Simulation summary

When rhombohedral AgIn4SnS8 in R3m, #160 is calculated with DFT-r2SCAN, the calculated band gap is 0.0 eV.

When triclinic PdSe2Br6 in P-1, #2 is calculated with DFT-HSE06, the calculated band gap is 2.2 eV.

We ran DFT-HSE06 on SrTeO4 in Pbcn and found that its calculated band gap is 4.3 eV.

When cubic ScCoPtIn in F-43m, #216 is calculated with DFT-r2SCAN, the calculated band gap is 0.0 eV.

We ran GW (G0W0@r²SCAN) on orthorhombic Mg2NiO3 in Immm, #71 and found that its calculated band gap is 5.1 eV.

When Au2Ga2SeS3 in C2 is calculated with DFT-r2SCAN, the calculated band gap is 1.6 eV.

When rucklidgeite (PbBi2Te4) in R-3m, #166 is calculated with DFT-HSE06, the calculated band gap is 0.9 eV. As measured, PbBi2Te4 (R-3m) has a band gap of 0.23 eV (an indirect gap, at 17 K, by angle-resolved photoemission, on a single crystal).

We ran DFT-r2SCAN on orthorhombic BiCuPdS3 in P2_12_12_1, #19 and found that its calculated band gap is 0.7 eV.

When triclinic C8H11BO4 in P-1, #2 is calculated with DFT-HSE06, the calculated band gap is 4.5 eV.

When monoclinic Cs2La2PaSe6 in C2/m, #12 is calculated with DFT-HSE06, the calculated band gap is 2.2 eV.

When RbEuPSe4 in P21/m is calculated with r²SCAN+rVV10, the calculated band gap is 0.1 eV.

When tetragonal ordered TlI0.5Br0.5 in P4/mmm, #123 is calculated with DFT-HSE06, the calculated band gap is 2.3 eV.

When monoclinic Tl3Cu2PaS6 in C2/m, #12 is calculated with DFT-HSE06, the calculated band gap is 0.5 eV.

When monoclinic La(SeO3)F in P2_1/c, #14 is calculated with DFT-HSE06, the calculated band gap is 5.9 eV.

When rhombohedral Mg2Zr2Rh3 in R-3m, #166 is calculated with DFT-r2SCAN, the calculated band gap is 0.0 eV.

When triclinic CsHS2O7 in P-1, #2 is calculated with DFT-HSE06, the calculated band gap is 7.5 eV.

When monoclinic In(SeO3)F in P2_1/m, #11 is calculated with DFT-HSE06, the calculated band gap is 4.5 eV.

We ran DFT-r2SCAN on tetragonal SrMnAsF in P4/nmm, #129 and found that its calculated band gap is 1.1 eV.

When Cs2KPdF6 in I4/mmm is calculated with DFT-HSE06, the calculated band gap is 2.9 eV.

When Cd4TeSe3 in P-43m is calculated with GW (G0W0@r²SCAN), the calculated band gap is 1.6 eV.

We ran DFT-HSE06 on C6H8MnN2O4S in Cmcm and found that its calculated band gap is 4.1 eV.

We ran DFT-HSE06 on monoclinic RbLiNpCl5 in C2/c, #15 and found that its calculated band gap is 3.9 eV.

We ran DFT-HSE06 on cubic Rb2YOsO6 in Fm-3m, #225 and found that its calculated band gap is 0.9 eV.

We ran DFT-HSE06 on Na4Zr5O12 in P-3m1 and found that its calculated band gap is 4.0 eV.